crystal	symmetry	system	measured	functional	remark	result
RuB2	Pmmn	Sn substituting for Ru, 1 in 8	-	DFT-r2SCAN	-	a-axis length 2.885 Å; b 4.707 Å; c-axis lattice parameter 4.094 Å; average nearest-neighbor distance at the 8-coordinate dopant site 2.344 Å; per-atom volume change ΔV/V0 3.232 %
trigonal PtNi6Ge4	P3m1	In replacing Ge (In_Ge) (site 1 of 4), 1 in every 12 substituted	-	DFT-r2SCAN	-	a-axis length 3.916 Å; c-axis lattice parameter 11.03 Å; average nearest-neighbor distance at the 7-coordinate dopant site 2.700 Å; per-atom volume change ΔV/V0 1.566 %
monoclinic CoBa2Si2O7	-	-	-	DFT-HSE06	-	a-axis length 8.473 Å; b 10.75 Å; c-axis lattice parameter 8.486 Å
CsMg2Zn2As3	P-4m2	Sr substituting for Cs, 1 in 4	-	DFT-r2SCAN	-	a-axis length 4.311 Å; c-axis lattice parameter 10.32 Å; average nearest-neighbor distance at the 20-coordinate dopant site 3.997 Å; per-atom volume change ΔV/V0 -3.908 %
AgInSbS4	Imma	-	-	DFT-r2SCAN	-	a-axis length 7.622 Å; b 7.694 Å; c-axis lattice parameter 11.08 Å; D_calc 4.833 g/cm³; average nearest-neighbor distance ⟨dNN⟩ 2.541 Å; average distance between Ag and its 4 nearest neighbours 2.506 Å
SrCd2N2	P-3m1	-	-	DFT-r2SCAN	-	a-axis length 3.806 Å; c-axis lattice parameter 6.640 Å; D_calc 6.786 g/cm³; average nearest-neighbor distance ⟨dNN⟩ 2.405 Å; average distance between Sr and its 6 nearest neighbours 2.731 Å
delafossite CuLaO2	-	Mo replacing La (Mo_La), 1 in every 13 substituted	-	DFT-PBEsol	-	a-axis length 3.774 Å; c-axis lattice parameter 16.74 Å; average nearest-neighbor distance at the 6-coordinate dopant site 2.150 Å; per-atom volume change ΔV/V0 -2.644 %
orthorhombic LaNaC2O6	Pmc21	Ge replacing C (Ge_C) (site 1 of 2), 1 in every 8 substituted	-	DFT-r2SCAN	-	a-axis length 5.308 Å; b 6.495 Å; c-axis lattice parameter 7.153 Å; average nearest-neighbor distance at the 3-coordinate dopant site 1.719 Å; per-atom volume change ΔV/V0 3.034 %
Rh2O3(II)-type Al2O3	-	Ge replacing O (Ge_O) (site 1 of 2), 1 in every 24 substituted	-	DFT-HSE06	-	a-axis length 6.906 Å; b 4.907 Å; c-axis lattice parameter 5.369 Å; average nearest-neighbor distance at the 4-coordinate dopant site 2.291 Å; per-atom volume change ΔV/V0 9.932 %
Mg2Pt	I4/mcm	-	a = 6.334, c = 5.621 Å (cell quoted from ICSD entry 245120)	DFT-r2SCAN	-	a-axis length 6.319 Å; c-axis lattice parameter 5.640 Å
trigonal Ba2H3Br	P-3m1	O replacing H (O_H) (12-fold site), doped with 3.7% oxygen	-	DFT-r2SCAN	-	a-axis length 4.442 Å; c-axis lattice parameter 7.658 Å; average nearest-neighbor distance at the 12-coordinate dopant site 2.871 Å; per-atom volume change ΔV/V0 -0.234 %
hexagonal Sn2Zn3Ni2	P63/mmc	-	-	DFT-r2SCAN	-	a-axis length 4.148 Å; c-axis lattice parameter 15.02 Å
tetragonal Pt9YMg2	P4/mmm	Sn replacing Mg (Sn_Mg), 1 in every 4 substituted	-	DFT-r2SCAN	-	a-axis length 4.013 Å; c-axis lattice parameter 11.95 Å; average nearest-neighbor distance at the 12-coordinate dopant site 2.825 Å; per-atom volume change ΔV/V0 1.121 %
fergusonite YNbO4	C2/c	Ga substituting for Nb, 1 in 4	-	DFT-HSE06	-	a-axis length 7.073 Å; b 10.99 Å; c-axis lattice parameter 5.094 Å; average nearest-neighbor distance at the 4-coordinate dopant site 1.882 Å; per-atom volume change ΔV/V0 0.250 %
tetragonal Ir2LaGeP	P4/nmm	-	-	DFT-r2SCAN	-	a-axis length 4.177 Å; c-axis lattice parameter 10.12 Å; D_calc 11.80 g/cm³; average nearest-neighbor distance ⟨dNN⟩ 2.558 Å; separation of the closest pair of atoms 2.317 Å
BaGa	P63/mmc	-	-	DFT-r2SCAN	-	a-axis length 5.712 Å; c-axis lattice parameter 5.119 Å; D_calc 4.754 g/cm³; average nearest-neighbor distance ⟨dNN⟩ 3.048 Å; separation of the closest pair of atoms 2.559 Å
Ni2InSn2	Pmmn	-	-	DFT-r2SCAN	-	a-axis length 4.401 Å; b 4.460 Å; c-axis lattice parameter 9.185 Å; D_calc 8.651 g/cm³; average nearest-neighbor distance ⟨dNN⟩ 2.668 Å; separation of the closest pair of atoms 2.645 Å
CaGe3S4	Pm	Cu substituting for Ca, 1 in 4	-	rVV10	-	a-axis length 4.141 Å; b 3.803 Å; c-axis lattice parameter 11.33 Å; average nearest-neighbor distance at the 6-coordinate dopant site 2.748 Å; per-atom volume change ΔV/V0 -0.449 %
HfCo2Ga5	I4/mmm	-	-	DFT-r2SCAN	-	a-axis length 3.928 Å; c-axis lattice parameter 14.73 Å; D_calc 9.421 g/cm³; average nearest-neighbor distance ⟨dNN⟩ 2.470 Å; separation of the closest pair of atoms 2.367 Å
Ge4C	P-1	-	-	DFT-r2SCAN	-	a-axis length 3.686 Å; b 5.278 Å; c-axis lattice parameter 9.781 Å
ScBr3	-	O substituting for Br in a sheet, 1 in 24	-	DFT-r2SCAN	-	a-axis length 6.676 Å; thickness d from the bottommost to the topmost atom 3.345 Å; average nearest-neighbor distance at the 2-coordinate dopant site 1.862 Å; ΔA_atom/A_atom -2.362 %
Zr2Ti2CrN5	I4/mmm	-	-	DFT-r2SCAN	-	a-axis length 3.119 Å; c-axis lattice parameter 21.88 Å
In2GaAlP4	Amm2	-	-	DFT-r2SCAN	-	a-axis length 4.009 Å; b 8.018 Å; c-axis lattice parameter 11.41 Å
tetragonal Sn3Si5	I-42m	As replacing Sn (As_Sn) (site 1 of 2), 1 in every 15 substituted	-	DFT-r2SCAN	-	a-axis length 5.847 Å; c-axis lattice parameter 11.67 Å; average nearest-neighbor distance at the 4-coordinate dopant site 2.478 Å; per-atom volume change ΔV/V0 -1.008 %
monoclinic TaHf2S5Te	Cm	-	-	r²SCAN+D3(BJ)	-	a-axis length 18.63 Å; b 3.579 Å; c-axis lattice parameter 6.185 Å; D_calc 6.651 g/cm³; average nearest-neighbor distance ⟨dNN⟩ 2.533 Å; lattice parameter β (conventional cell) 91.05 degrees
orthorhombic Ta2O5	Pmmn	Zr replacing Ta (Zr_Ta), doped with 12.5% zirconium	-	DFT-r2SCAN	-	a-axis length 3.856 Å; b 13.13 Å; c-axis lattice parameter 3.886 Å; average nearest-neighbor distance at the 6-coordinate dopant site 2.086 Å; per-atom volume change ΔV/V0 1.741 %
Y5C	R-3m	P substituting for C, 1 in 4	-	DFT-r2SCAN	-	a-axis length 3.654 Å; c-axis lattice parameter 45.45 Å; average nearest-neighbor distance at the 6-coordinate dopant site 2.664 Å; per-atom volume change ΔV/V0 2.936 %
monoclinic GeSi12C3	Cm	Al replacing C (Al_C) (site 1 of 3), 1 in every 6 substituted	-	DFT-PBEsol	-	a-axis length 24.30 Å; b 3.502 Å; c-axis lattice parameter 6.224 Å; average nearest-neighbor distance at the 4-coordinate dopant site 2.540 Å; per-atom volume change ΔV/V0 1.134 %
tetragonal AlCo4Ti3	P4/mmm	Ga replacing Al (Ga_Al), 1 in every 4 substituted	-	DFT-r2SCAN	-	a-axis length 4.175 Å; c-axis lattice parameter 5.898 Å; average nearest-neighbor distance at the 8-coordinate dopant site 2.576 Å; per-atom volume change ΔV/V0 -0.042 %
AlB2-type YB2	-	Ag replacing Y (Ag_Y), 1 in every 8 substituted	-	DFT-r2SCAN	-	a-axis length 3.258 Å; c-axis lattice parameter 3.876 Å; average nearest-neighbor distance at the 12-coordinate dopant site 2.718 Å; per-atom volume change ΔV/V0 -2.217 %
tetragonal TaFePb2O6	I4/m	-	-	DFT-HSE06	not the ground state	a-axis length 5.629 Å; c-axis lattice parameter 8.035 Å; D_calc 9.747 g/cm³; average nearest-neighbor distance ⟨dNN⟩ 2.124 Å; separation of the closest pair of atoms 1.985 Å
rhombohedral Co5Mo	R-3c	-	-	DFT-r2SCAN	-	a-axis length 4.373 Å; c-axis lattice parameter 24.75 Å